Calculated properties

Cs2BiClF4 (space group Amm2) | r2SCAN meta-GGA | volume: 23.6 Å³ per atom
Th7Rh3 (space group P63mc) | r2SCAN meta-GGA | volume: 27.3 Å³ per atom [experimental value: volume 27.40 Å³/atom (diffraction)]
orthorhombic CsCdAuO2 (space group Cmme) | r2SCAN+rVV10 | volume: 20.7 Å³ per atom
tetragonal CsNa2Mn3As3 (space group P4/nmm) | r2SCAN meta-GGA | volume: 23.5 Å³ per atom
GdCl2 (space group P2/c) | r2SCAN+rVV10 | volume: 26.3 Å³ per atom
HgPd(CN)2 (space group Imm2) | DFT-LDA | volume: 16.3 Å³ per atom
TiAs2S5 (space group C2) | vdW-DF-cx | volume: 20.9 Å³ per atom
hexagonal Ti3VNi3 (space group P-6m2) | r2SCAN meta-GGA | volume: 13.3 Å³ per atom
tetragonal Li4GeSe4 (space group I-42m) | HSEsol | volume: 22.3 Å³ per atom
tetragonal Na3PSe4 (space group P-42_1c) | r2SCAN meta-GGA | volume: 24.5 Å³ per atom
orthorhombic BaPdP2 (space group Cmcm) | r2SCAN meta-GGA | volume: 28.5 Å³ per atom
trigonal La2BiH3 (space group P-3m1) | r2SCANh | volume: 19.0 Å³ per atom